Calculated properties

[r²SCAN] Cd4S2SeTe in Pmm2: average volume per atom = 29 Å³/atom
[SevenNet-l3i5 (machine-learned potential)] Ni2MoMnTi4 in P4/mmm: average volume per atom = 14 Å³/atom
[GGA-PBEsol] Ru2Ni2Cu2AlGa in P4mm: average volume per atom = 12 Å³/atom
[r²SCAN+rVV10] ordered MoSe0.25Te1.75 in P3m1: average volume per atom = 25 Å³/atom
[SevenNet-l3i5+D3(BJ) (machine-learned potential)] cubic BZO, -2% (110) biaxial strain: average volume per atom = 15 Å³/atom; vs measured: unstrained BaZrO3 (Pm-3m): volume = 14.73 Å³/atom (diffraction)
[WC] Hg3STe2 in Imm2: average volume per atom = 32 Å³/atom
[r²SCAN] Mo2As3 in C2/m, uniaxially strained by +2% along [001]: average volume per atom = 18 Å³/atom
[PET-MAD-S 1.6+D3(BJ) (machine-learned potential)] ordered Mg0.5Zn0.5Se in R3m: average volume per atom = 24 Å³/atom
[r²SCAN] V4C2InSn in P-6m2: average volume per atom = 13 Å³/atom
[GGA-PBEsol] InNaS2 in I-42d: average volume per atom = 26 Å³/atom; vs measured: InNaS2 (R-3m): volume = 20.76 Å³/atom (diffraction)
[TM] platinum (Pt) in R-3m, +1% (0001) biaxial strain: average volume per atom = 15 Å³/atom; vs measured: unstrained Pt (Fm-3m): volume = 15.08 Å³/atom (diffraction)
[PET-OMat-S (machine-learned potential)] FePd2Au in R-3m: average volume per atom = 15 Å³/atom
[MACE-MPA-0 (machine-learned potential)] vanadium dioxide (VO2) in Pa-3: average volume per atom = 10 Å³/atom; vs measured: VO2 (P21/c): volume = 9.79 Å³/atom (diffraction)
[MACE-MPA-0 (machine-learned potential)] Fe5Ir in Cmmm, at 2.5 GPa: average volume per atom = 12 Å³/atom
[GGA-PBEsol] SnLaSbO6 in P-31m: average volume per atom = 14 Å³/atom
[GGA-PBEsol] Zr2MnIr2NiAl2 in P-4m2: average volume per atom = 15 Å³/atom